gas-phase dissociative ionization e⁻ + C3F8 → n-C3F7⁺ + F + 2 e⁻, parent molecule: octafluoropropane / B2GP-PLYP-D3(BJ)//ωB97X-D3(BJ) (remark: this method's mean absolute error is over its lab check's limit) / thermochemical threshold energy at 0 K 14.37 eV
inward diffusion of P at the Rh(110) surface, 1.6 P atoms/nm², from its most stable site on the surface to that 2.15 to 4.3 Å deep / rev-vdW-DF2 (remark: not checked against measurements; the saddle leads to a state with a displaced host atom) / rate prefactor (300 °C) 1.5e+12 s⁻¹
hexagonal Ru (ruthenium) (#194), Li_Ru at the (0001) I2 stacking fault / r2SCAN meta-GGA (remark: not checked against measurements; the reference site may not be converged) / segregation energy (on the site nearest the fault plane, negative if bound) -0.341 eV
α-quartz SiO2 (P3221), interstitial Fe, in the lowest form on its migration path / DD-r2SCAN (remark: the supercell may bias an open shell's anisotropy; not checked against measurements) / lowest principal value of the elastic dipole (positive if it expands the crystal) (charge +2, Fermi level at the valence band top) -1.8 eV / middle principal value of the elastic dipole (positive if it expands the crystal) (charge +2, Fermi level at the valence band top) -0.7 eV / highest principal value of the elastic dipole (positive if it expands the crystal) (charge +2, Fermi level at the valence band top) 4.8 eV
the Al adatom on Al/Pt-terminated fluorite PtAl2(110), ideal cut / PBEsol + transition-state theory with r2SCAN vibrations (remark: the same calculation in r2SCAN missed its lab check on pure metals' adatoms; this ideal face wouldn't be stable in equilibrium) / log10 of the defect's own diffusion coefficient in cm²/s at 300 °C (across [-110]) -15.5
CH3CH2CH2C/W(110) / rev-vdW-DF2 / net Bader charge on the adsorbate -0.95 e / work function change on adsorption (one adsorbate per 1.14 nm²) -0.51 eV / highest harmonic wavenumber of the adsorbate 3013 cm-1
amorphous 10:1:1 indium-gallium-zinc oxide, O atom (bonded to 3 In and 1 Ga; 3.49 Å from the defect) at an O vacancy holding one H (charge -1; as H on metal; the missing O was bonded to 4 In; nearest metals In at 2.2 Å, In at 2.4 Å, In at 2.5 Å, In at 2.6 Å and In at 2.6 Å) / r2SCAN meta-GGA (remark: such values missed their lab check; a learned potential made the glass; it may ionize in a larger cell; metals trap two of the electrons, and in HSE06 such forms are almost never as stable as charge +1; the sign means little, as η is near 1) / quadrupole coupling C_Q of ¹⁷O 2.23 MHz / field-gradient asymmetry η 0.91
Cu5Zn8 (I-43m) / rev-vdW-DF2 / volume 13.2 Å³ per atom [measured: volume = 13.46 Å³/atom (diffraction)]
decomposition of surface-bound CHNH2 to surface-bound NH2 and CH on silicon-terminated TaSi2(10-12) / r2SCAN+rVV10//rev-vdW-DF2 (remark: not checked against measurements; the surface itself rearranges) / reaction energy (each species adsorbed separately) -1.49 eV
single N-for-O substitution in a low-density model of amorphous InGaZnO4 at 5.24 g/cm³, at an O site originally bonded to Zn at 2.00 Å, In at 2.04 Å, In at 2.05 Å, Fermi level at the conduction band minimum, against ½N2 and ½O2 / HSE06 (relaxed in HSE06) (remark: a learned potential made the glass; not checked against measurements, and a related check on crystals missed; one site in one model) / formation energy (charge +1) 5.06 eV / formation energy (charge 0) 4.47 eV / formation energy (charge -1) 3.61 eV
clean Ag(111) single-crystal surface, ordered monolayer of the thiol C18H38S (R-SH → RS* + ½ H2, R = octadecyl), 5.56 molecules per nm², 2 per cell / optB88-vdW on rev-vdW-DF2 geometries (remark: not checked against measurements; noisy by about 0.05 eV) / work function of the uncoated surface 4.80 eV
gas-phase reaction SnCl3(OSiMe3) → SnCl3 + OSiMe3 / a collision-limit estimate on ωB97M-V//PBE0-D3(BJ) (remark: not checked against measurements) / log10 of an upper bound on the high-pressure rate constant in s⁻¹ (200 °C) -22.2 / log10 of an upper bound on the high-pressure rate constant in s⁻¹ (300 °C) -14.9 / log10 of an upper bound on the high-pressure rate constant in s⁻¹ (400 °C) -9.7
delta-TaN (Fm-3m), r2SCAN structure / PBEsol + Boltzmann transport with a constant mean free path (remark: the same calculation in r2SCAN missed its lab check; the lattice has imaginary phonons at 295 K in one or more functionals) / apparent carrier density from the size of the mean Hall coefficient at 295 K 13.6 ×10²² cm⁻³ / Hall mobility at 295 K per nm of mean free path 0.994 cm²/(V s)
Hf_i near the m-HfO2(001)/a-SiO2 interface, 1.1 Å into the amorphous SiO2 from interface 2, bonded to 5 O at charge +4, bonded to 6 O at charge -2 / HSE06 hybrid DFT (remark: one site in one model; a metastable level; includes a wider rearrangement of the stack; the defect moves or rebonds away from this site; this method missed its lab check) / transition level above valence band of monoclinic HfO2 (-1/-2) 5.48 eV / transition level below conduction band of monoclinic HfO2 (-1/-2) 0.20 eV / transition level above valence band of amorphous SiO2 (-1/-2) 6.09 eV / transition level below conduction band of amorphous SiO2 (-1/-2) 1.38 eV
reaction MoCl5(g) → Mo(s) + 5/2 Cl2(g) / rev-vdW-DF2 (remark: this method missed its lab check, putting depositions too far uphill) / electronic reaction energy 4.97 eV / reaction free energy with each gas at 1 bar (200 °C) 4.08 eV / reaction free energy with each gas at 1 bar (300 °C) 3.91 eV / reaction free energy with each gas at 1 bar (400 °C) 3.74 eV
gaseous SiMe3(NHtBu), name: (tert-butylamino)trimethylsilane / ωB97M-V without VV10//ωB97X-D3(BJ) / dipole moment 0.58 D
polar orthorhombic (Pca21) HfO2 with Gd on 3.12% of the cation sites and F on 1.56% of the anion sites, stress-free, one quasi-random Hf31GdO63F cell / HSE06 on r2SCAN+rVV10 geometries (remark: not checked against measurements; 4f levels left out) / theoretical band gap (counting any defect levels) 6.11 eV
Si DB (SiO2≡Si•) near the SiO2/strained Si0.75Ge0.25(110) interface (Si0.75Ge0.25 lattice-matched to Si), 1.4 Å into the amorphous SiO2 from interface 1, total charge +1, reaction: Si-H → bare Si + H in a nearby bond / r2SCAN + transition-state theory with a kT/h prefactor (remark: one path at one site in one model; the same calculation in HSE06 missed its lab check) / log10 of the zero-point-corrected reverse rate per second (at 125 °C) 8.2 / log10 of the zero-point-corrected reverse rate per second (at 400 °C) 10.4
two-atom system of uncharged Ru and Bi in free space, lowest electronic state found, relative to the separate atoms / scalar-relativistic MP2 (remark: not checked against measurements; lacks spin-orbit coupling, which matters here; less sure, as one determinant describes the pair poorly) / interaction energy (1.3 Å apart) 87.07 eV
MoF6 adsorbed on bare anatase TiO2(101), coverage 0.86 per nm², reacted: split into MoF5 (on O and Ti) and F (on Ti), 1 Mo-F bond opened / ωB97M-V//r2SCAN+rVV10 (remark: not checked against measurements; other products may be lower) / reactive adsorption energy from the gas (negative if exothermic) -2.23 eV
amorphous Ga-Zn oxide (Ga:Zn = 5:1), Ga atom (bonded to 4 O at 1.81 to 1.88 Å), defect-free, quenched sample 1 / r2SCAN with semicore states (remark: such values missed their lab check; a learned potential made the glass) / quadrupole coupling C_Q of ⁷¹Ga -11.3 MHz
diamond cubic Si (Fd-3m), interstitial W, in the growth that favours it most, with chemical potentials relative to the elements of -0.93 eV for W / r2SCAN with HSE06 band edges (remark: a lower state may be missing; the defect may not keep this charge in a larger cell; not checked against measurements) / formation energy with Fermi level at valence band top (charge -2) 7.25 eV
gas-phase ion-pair formation e⁻ + Mo(iPrCp)H2 → MoH2⁺ (rearranged) + iPrCp⁻ + e⁻ / ωB97M-V//ωB97X-D3(BJ) (remark: not checked against measurements) / thermochemical threshold energy at 0 K 8.80 eV
amorphous In-Zn oxide (In:Zn = 1:1), O atom (bonded to 2 In and 2 Zn at 1.97 to 2.22 Å), defect-free, quenched sample 2 / HSE06 on r2SCAN geometries (remark: such values missed their lab check; a learned potential made the glass) / quadrupole coupling C_Q of ¹⁷O -1.68 MHz